Simulation summary

[GGA-PBEsol] Ge3Si3N8 [P-6], +3% uniaxial strain along [0001] (remark: doubtful): energy relative to the unstrained cell = 12.80 meV/atom
[PBEsol0] ordered Ga0.25Al0.75N [P-43m, No. 215], +5.4% [001]/[110] shear strain: calculated smallest direct gap = 4.999 eV [lab value: Ga0.25Al0.75N (alloy, wurtzite, P63mc): band gap 5.25 eV (film, 300 K, deep-UV photoluminescence)]
[GGA-PBEsol] NbTiSr2O6 [P4/mmm, No. 123]: lattice constant a = 3.958 Å, lattice constant c = 7.903 Å, density = 5.526 g/cm³, mean distance to the nearest neighbour = 2.119 Å
[GGA-PBEsol] FeMnGe4 [I422, No. 97]: volume = 14.0 Å³ per atom
[GGA-PBEsol] ordered Sn0.5Si0.5O2 [Pmn21, No. 31], +0.75% (100) biaxial strain: volume = 10.1 Å³ per atom
[vdW-DF-C09] open-framework Si (Si24), ε_[010] = -1.2%, uniaxial: hole mass (harmonic mean over directions) = 0.297 m_e [lab value: unstrained Si (Fd-3m): hole mass 0.49 m_e (300 K)]
[LDA] Al7Mg [R-3m, No. 166]: calculated band gap = 0.00 eV
[GGA-PBE] Sn2PbBaO6 [Amm2, No. 38], +1% (001) biaxial strain: volume = 14.7 Å³ per atom
[PBE+D3(BJ)] InGaPAs [R3m]: shear modulus (Hill average) = 35.76 GPa, Young's modulus (Hill average) = 90.78 GPa, elastic constant C11 = 118.7 GPa, elastic constant C12 = 41.36 GPa, elastic constant C13 = 34.21 GPa
[revTPSS] Sc2O3 [R-3c, No. 167], ε = +2% along [0001], all other strain components zero: calculated smallest direct gap = 4.454 eV [lab value: unstrained Sc2O3 (Ia-3): band gap 5.9 eV (single crystal)]
[rigid-ion Morse (force field)] ordered Si0.75Ge0.25O2 [C2, No. 5], +2.25% [010]/[001] shear strain: energy relative to the unstrained cell = 1.379 meV/atom, shear stress = 1.355 GPa
[GGA-PBE] ordered Ga0.8Al0.2As0.8Sb0.2 [Imm2, No. 44], ε_[001] = -1.2%, uniaxial: calculated smallest direct gap = 0.155 eV